Simulation summary

Task: estimate the optB86b-vdW result for a B2 ScCu(110) slab (9.2-Å-thick slab) (remark: doubtful: it includes the strain energy of another functional's geometry).
Answer: surface energy 1.49 J m⁻²

Task: estimate the r2SCAN meta-GGA result for a sheet of GeCrTe3.
Answer: theoretical largest Eg near the Fermi energy 0.778 eV and theoretical E_LUMO − E_HOMO 0.778 eV

Task: estimate the SevenNet-0 (machine-learned potential) result for YSc3HfZrO10 [Cm].
Answer: transverse elastic wave velocity in the polycrystal 3.414 km s⁻¹ and elastic Debye temperature θD 469.1 K

Experiment gives MgO (Fm-3m) a shear modulus of 132 GPa (ceramic, 298 K, extrapolated to zero porosity), a Young's modulus of 310 GPa (ceramic, typical value), a C11 of 286 GPa (single crystal, 298 K, adiabatic), a C12 of 95.36 GPa, a C44 of 148 GPa (single crystal, 298 K, adiabatic) and a Poisson's ratio of 0.18 (cubic).
Q: What does PET-OMat-S (machine-learned potential) give for MgO [Fm-3m]?
A: The modulus of rigidity (Hill average) is 116.5 GPa, the Hill-averaged Young's modulus is 278.7 GPa, the second-order elastic constant C11 is 271.5 GPa, the second-order elastic constant C12 is 93.16 GPa, the second-order elastic constant C44 is 139.4 GPa and the isotropic Poisson ratio (VRH) is 0.196.

Task: estimate the GGA-PBE result for neutral V_Zr in orthorhombic ZrTiN [Cmmm] (24-atom cell, μi = μi(pure element)) (remark: doubtful: it includes the strain energy of another functional's geometry).
Answer: ΔEf 3.73 eV

Q: What does WC give for rhombohedral TiTaC₂ [R-3m]?
A: The near-Fermi-level density of states (DOS, window half-width ≈ 0.4 eV) is 0.291 states/eV per atom.

Q: What does HSEsol give for a trigonal Al₆C₃SeS₂(10-10) slab [P31m] (10.4-Å-thick slab)?
A: The conduction band minimum below the vacuum level is 2.99 eV.

Task: estimate the GGA-PBEsol result for neutral Liᵢ in sinoite (Si₂N₂O) (30-atom host supercell).
Answer: theoretical largest Eg near the Fermi energy 4.666 eV and theoretical E_LUMO − E_HOMO 0.000 eV

Task: estimate the GGA-PBE result for a cubic PdMg₃(111) slab [Pm-3m] (9.6-Å-thick slab) (remark: doubtful: it includes the strain energy of another functional's geometry).
Answer: surface energy 0.79 J m⁻²

Task: estimate the GGA-PBE result for neutral Oᵢ in tetragonal MoAl₂ [P4/mmm] (36-atom host supercell).
Answer: near-Fermi-level density of states (DOS, window half-width ≈ 0.4 eV) 0.420 states/eV per atom

Task: estimate the PET-OMAD-S (machine-learned potential) result for a RuB2-type OsB₂(100) slab (4.3-Å-thick slab).
Answer: surface energy 2.87 J m⁻²

Q: What does rev-vdW-DF2 give for a sheet of Hf3ZrS8 [P2/m] (2 layers)?
A: The ionisation energy is 6.56 eV.

Q: What does GGA-PBE give for rhombohedral ordered W₀.₇₅Mo₀.₂₅ [R-3m]?
A: The cell volume per atom is 16.1 Å^3/atom.

Q: What does DFT-LDA give for Co2Pd2Ag5Sn3 [P3m1]?
A: The total magnetic moment per atom is 0.23 μB per atom.

Q: What does DFT-LDA give for the (001) surface of AgCuSn [I4/mmm] (6.4 Å film) (remark: doubtful: the k-mesh, or the interpolation on it, may be too coarse)?
A: The electron work function is 4.42 eV.

Q: What does r2SCAN meta-GGA give for the (010) surface of MnCoSi [Pnma] (7.1 Å film)?
A: The near-Fermi-level density of states (DOS, window half-width ≈ 0.2 eV) is 0.497 states/eV per atom, the spin polarization near EF is -20.50 % and the maximum local spin moment is 3.548 μ_B.